HSE06 predicts that AlBa<sub>3</sub>O<sub>3</sub>NH<sub>2</sub> (Cmce) has a theoretical band gap E<sub>g</sub> of 4.4 eV.
r2SCAN predicts that magnesium metasilicate post-perovskite (Cmcm) has a G-modulus of 130 GPa and a Young's modulus of 326 GPa. Experiment gives MgSiO3 (perovskite, Pnma) a shear modulus of 175 GPa (298 K). Experiment gives MgSiO3 (phase not stated) a Young's modulus of 90 GPa (ceramic).
the study of adsorption in HSE06 (starting from r2SCAN's structures) gives the (010) surface of CaPdInPb (Cmc21) a hydrogen adsorption energy calculated with the HSE06 hybrid functional of -0.04 eV, a CO adsorption energy (HSE06) of -0.47 eV and a ΔE<sub>ads</sub>(H) − ΔE<sub>ads</sub>(CO) (HSE06) of 0.42 eV.
r2SCAN predicts that Lu<sub>4</sub>Na<sub>2</sub>Si<sub>9</sub>ON<sub>16</sub> (Cm) has a net magnetic moment μ of 0.0 Bohr magnetons per atom.
r2SCAN gives the (120) surface of Ta<sub>3</sub>IrLa<sub>2</sub>O<sub>12</sub> (P2<sub>1</sub>) (remark: may be polar) a γ<sub>surf</sub> of 1.3 J/m^2.
r2SCAN gives orthorhombic-I hafnium oxide (Pbca) a G-modulus of 124 GPa and a Young's modulus of 317 GPa. In the lab, HfO2 (P21/c) shows a shear modulus of 109.2 GPa (powder, sonic resonance at room temperature). In the lab, HfO2 (monoclinic, P21/c) shows a Young's modulus of 240 GPa (298 K).
r2SCAN gives sodium lanthanum titanate (Pmc2<sub>1</sub>) a K<sub>0</sub> of 155 GPa.
r2SCAN predicts that Ba6Cu4Sc3InO10S4 (Amm2) has a net magnetic moment μ of 0.0 Bohr magnetons per atom.
r2SCAN predicts that the (010) surface of Au<sub>2</sub>PtBa<sub>2</sub> (Cmcm) has a vacuum work function of 1.8 eV.
r2SCAN+rVV10 gives the (130) surface of lead pyrotantalate (Cmc2<sub>1</sub>) a γ<sub>surf</sub> of 0.9 J/m^2.
r2SCAN predicts that Rh<sub>3</sub>S<sub>8</sub> (R-3) has a K<sub>0</sub> of 108 GPa.
r2SCAN gives lutetium fluoride (P-3c1) an enthalpy of formation of -4.3 eV/atom. In experiments on LuF3 (Pnma), the formation enthalpy is -1701 kJ/mol, or -4.407 eV/atom (298 K).
r2SCAN+rVV10 gives the (112) surface of cesium tellurate (Pnma) a γ<sub>surf</sub> of 0.4 J/m^2.
r2SCAN predicts that NiCo<sub>3</sub> (Pmma) has a maximum atomic magnetic moment μ<sub>max</sub> of 1.98 Bohr magnetons, a magnetic polarization J of 1.67 T, an absolute value of the spin polarization at E<sub>F</sub> of 63 % and an energetic preference for ferromagnetism over the lowest-lying alternative ordering of 49 meV per magnetic atom.
G₀W₀@r2SCAN (with r2SCAN's spin-orbit coupling added) gives lithium orthozirconate (Cmcm) a theoretical lowest direct G₀W₀ quasiparticle gap including SOC of 7.32 eV and a theoretical difference between the direct and fundamental band gaps (G0W0+SOC) of 0.24 eV.
r2SCAN predicts that the (001) surface of W<sub>4</sub>BaB<sub>4</sub> (I-42m) has a vacuum work function of 2.3 eV.